compound  space group  system  theory  result  experiment
O6PbRuTe  P312, no. 149  -  HSE06  wavenumber of the lowest-lying optical phonon at the Brillouin zone centre (negative if imaginary) 67.80 cm⁻¹  -
CeO4Sn  P4/mmm, no. 123  (001) plane strained biaxially by -3%  HSE06  wavenumber of the lowest-lying optical phonon at the Brillouin zone centre (negative if imaginary) -296.6 cm⁻¹  -
CdHg3Se5Zn  Imm2, no. 44  2 GPa  PBEsol  wavenumber of the lowest-lying optical phonon at the Brillouin zone centre (negative if imaginary) 13.09 cm⁻¹  -
GeNi2Sc2  Immm, no. 71  (010) plane strained biaxially by +2%  PET-OMAD-S (machine-learned potential)  wavenumber of the lowest-lying optical phonon at the Brillouin zone centre (negative if imaginary) 99.18 cm⁻¹  -
CdCu2Se4Si  Pmn21, no. 31  under uniaxial strain of +3% in the [010] direction  SevenNet-l3i5 (machine-learned potential)  wavenumber of the lowest-lying optical phonon at the Brillouin zone centre (negative if imaginary) 39.64 cm⁻¹  -
Cu4MgSc  F-43m, no. 216  under uniaxial strain of +1% in the [111] direction  HSE06  wavenumber of the lowest-lying optical phonon at the Brillouin zone centre (negative if imaginary) 105.4 cm⁻¹  -
alpha-SnS  Pnma  +1.2% biaxial strain in the (010) plane  PET-OMat-S (machine-learned potential)  wavenumber of the lowest-lying optical phonon at the Brillouin zone centre (negative if imaginary) 28.46 cm⁻¹; average κL at 300 K 1.699 W/(m K); directionally averaged lattice thermal conductivity at 300 K without isotope scattering 1.726 W/(m K)  unstrained SnS (Pnma): thermal conductivity = 1.918 W/(m K) (polycrystal, 99% dense, 323 K, total conductivity from thermal diffusivity)
CoSiZn  P21/m, no. 11  at the lattice parameters of CoAlSi  r²SCAN  wavenumber of the lowest-lying optical phonon at the Brillouin zone centre (negative if imaginary) 113.6 cm⁻¹  -
CTaZr  R3m, no. 160  at the lattice parameters of TiTaC  r²SCAN  wavenumber of the lowest-lying optical phonon at the Brillouin zone centre (negative if imaginary) 177.9 cm⁻¹  -
FeNb2PtSn2  I-42d, no. 122  (100) plane strained biaxially by +1.5%  PBEsol  wavenumber of the lowest-lying optical phonon at the Brillouin zone centre (negative if imaginary) 92.04 cm⁻¹  -
B4P3Sb  Amm2, no. 38  -  PBEsol  wavenumber of the lowest-lying optical phonon at the Brillouin zone centre (negative if imaginary) 126.5 cm⁻¹; average κL at 300 K 163.3 W/(m K); directionally averaged lattice thermal conductivity at 300 K without isotope scattering 185.9 W/(m K)  -
CaCl6GeNa2  R3, no. 146  -  PBEsol  wavenumber of the lowest-lying optical phonon at the Brillouin zone centre (negative if imaginary) 76.98 cm⁻¹; ⟨ε∞⟩ 3.324; long-wavelength index of refraction (isotropic average) 1.823; birefringence (ne − no) 0.007  -
Zr2InAl  P4/mmm  +0.5% biaxial strain in the (100) plane  PET-MAD-S 1.6 (machine-learned potential)  wavenumber of the lowest-lying optical phonon at the Brillouin zone centre (negative if imaginary) 97.71 cm⁻¹  -
Mg2CuAlSe4  I-42m  +3% biaxial strain in the (100) plane  r²SCAN  wavenumber of the lowest-lying optical phonon at the Brillouin zone centre (negative if imaginary) 69.70 cm⁻¹  -
AgNO3  R-3c, no. 167  -  PBEsol  wavenumber of the lowest-lying optical phonon at the Brillouin zone centre (negative if imaginary) 19.95 cm⁻¹  -
Ca2OTe  P4/nmm, no. 129  -  r²SCAN  wavenumber of the lowest-lying optical phonon at the Brillouin zone centre (negative if imaginary) 61.65 cm⁻¹  -